At the PBEsol level, BaAgCuBi2 (P4/nmm) (on the lattice of BaAgCuSb2) shows a density of states within about 0.2 eV of the Fermi level of 0.347 states/eV per atom.

When Ta2O5 (Pmmm) is measured, the volume is 12.73 Å³/atom (diffraction). At the MACE-MPA-0 (machine-learned potential) level, B-Ta$_{2}$O$_{5}$ (C2/c) shows a volume of 12.4 Å³ per atom.

At the HSE06 level, CoCu6Al7 (P2/m) (-1.5% biaxial strain in the (001) plane) (remark: doubtful: the k-mesh, or the interpolation on it, may be too coarse) shows a density of states within about 0.4 eV of the Fermi level of 0.180 states/eV per atom.

In the lab, unstrained NiLaO3 (R-3c) shows a volume of 11.25 Å³/atom (diffraction). According to SOGGA, NiLaO$_{3}$ (Imma) (-1.5% biaxial strain in the (001) plane) has a volume of 10.7 Å³ per atom.

At the LDA level, FeZr$_{2}$Hf$_{4}$As$_{2}$ (Amm2) (-3% uniaxial strain along [010], other dimensions held) shows a density of states within about 0.2 eV of the Fermi level of 0.920 states/eV per atom.

Experimentally, SrO (Fm-3m) has a refractive index of 1.87 (rock-salt, at 589 nm). According to HSE06+BSE, rock-salt SrO has a binding energy of the lowest direct exciton of 0.432 eV, an energy of the lowest bright exciton of 4.444 eV and a refractive index at 589 nm with excitons of 2.070.

According to HSE06+D3, ordered In$_{0.5}$Al$_{0.5}$Cl$_{3}$ (C2) (+1% uniaxial strain along [100]) has a calculated smallest direct gap of 5.393 eV, a median energy of the optical transitions of 11.00 eV, an energy relative to the unstrained cell of 0.300 meV/atom and a uniaxial stress, positive in tension of 0.449 GPa.

At the GW (G₀W₀@r2SCAN) level, Pb2ZrSnO6 (Pmm2) shows a calculated smallest direct gap of 3.842 eV.

According to rev-vdW-DF2, ZnPb$_{2}$O$_{2}$Cl$_{2}$ (C2/m) (+1.5% biaxial strain in the (001) plane) has an energy relative to the unstrained cell of 2.485 meV/atom and a mean in-plane stress, positive in tension of 1.402 GPa.

At the r²SCAN level, Ni$_{3}$CoRu$_{6}$ (P4mm) shows a calculated band gap of 0.00 eV.

According to PBEsol, MoRu2Ni (P4/mmm) (remark: without LO-TO splitting) has a top optical phonon of 225 cm⁻¹.

At the RPA@r2SCAN level, ordered Na$_{0.5}$Li$_{0.5}$TaO$_{3}$ (R3) (R3 order with 46% unlike pairs) shows an energy relative to the R3 order with 100% unlike pairs of 35.67 meV/atom.

According to TM, ordered Cd$_{0.5}$Mg$_{0.5}$Se (Cmc2$_{1}$) has a calculated band gap of 0.91 eV.

At the r²SCAN level, CdSn$_{4}$S$_{4}$Te (I4/m) shows a density of 5.372 g/cm³, a mean distance to the nearest neighbour of 2.649 Å, a lattice constant a of 9.424 Å, a lattice constant c of 5.869 Å and a mean distance from the Sn site to its 6 nearest neighbours of 3.013 Å.

At the r²SCAN level, Zn$_{6}$Sr (P4/mmm) (remark: doubtful) shows a density of 5.782 g/cm³ and a mean distance to the nearest neighbour of 2.607 Å.

According to PBEsol+SOC, CuAg$_{6}$ (R$\bar{3}$) has a density of states within about 0.2 eV of the Fermi level of 0.270 states/eV per atom.

At the PBEsol level, ordered In$_{0.5}$Al$_{0.5}$P$_{0.5}$Sb$_{0.5}$ (P2$_{1}$/m) (+2% biaxial strain in the (001) plane, other dimensions held) shows a density of states within about 0.2 eV of the Fermi level of 0.313 states/eV per atom, an energy relative to the unstrained cell of 7.486 meV/atom and a mean in-plane stress, positive in tension of 2.510 GPa.

According to RPA@r2SCAN, TaSiC$_{2}$ (P$\bar{4}$m2) has an energy of formation of 0.20 eV per atom.

According to r²SCAN, ZnSc$_{6}$Se$_{2}$ (P$\bar{6}$2m) has a volume of 20.3 Å³ per atom.

According to LDA, C$_{18}$H$_{16}$N$_{4}$O$_{2}$ (P$\bar{1}$) has a calculated band gap of 1.51 eV.

At the optB86b-vdW level, NbSe (P$\bar{6}$m2) shows a calculated band gap of 0.00 eV.

At the PBEsol+DMFT level, RuTiTaO6 (P42nm) (-1.5% biaxial strain in the (001) plane, other dimensions held) shows a calculated band gap of 0.41 eV.

According to HSE06, Au$_{2}$Ge$_{3}$ (P6$_{3}$/mmc) has a density of states within about 0.2 eV of the Fermi level of 0.368 states/eV per atom.

According to PBEsol, HgLiFrTe$_{2}$ (I$\bar{4}$m2) has a transverse speed of sound in a polycrystal of 1.340 km/s and an elastic Debye temperature of 137.9 K.

At the r²SCAN level, GaMn$_{2}$Ta (P4/mmm) (+2.4% biaxial strain in the (001) plane) (remark: doubtful: it relaxed to a cell whose proportions differ from the given one's by over 8%) shows a net moment of 1.03 μB per atom.

At the PBEsol level, AuPdCa (Imma) shows a calculated band gap of 0.00 eV.

According to PET-MAD-S 1.6 (machine-learned potential), CdTiSeO6 (P-31c) has an elastic constant C44 of 37.09 GPa, a Poisson's ratio (Hill average) of 0.329, a longitudinal speed of sound in a polycrystal of 6.173 km/s, a transverse speed of sound in a polycrystal of 3.118 km/s and an elastic Debye temperature of 461.9 K.

According to PBEsol, MnBaP (P4/nmm) has a volume of 24.1 Å³ per atom.

At the DSH level, HgAgSI (Pmma) (+2.4% biaxial strain in the (001) plane, other dimensions held) shows a calculated smallest direct gap of 2.759 eV.

According to r²SCAN, Ni$_{12}$WMg$_{3}$ (P4/mmm) has a volume of 11.7 Å³ per atom.

When ZrSeS (P-3m1) is measured, the band gap is 1.46 eV (single crystal, n-type, approximate). According to GFN1-xTB (tight binding), ZrSeS (P-4m2) has a calculated band gap of 0.49 eV.

At the r²SCAN level, Mo$_{2}$CdCaO$_{8}$ (I$\bar{4}$) shows a mean electron mass of 1.28 electron masses.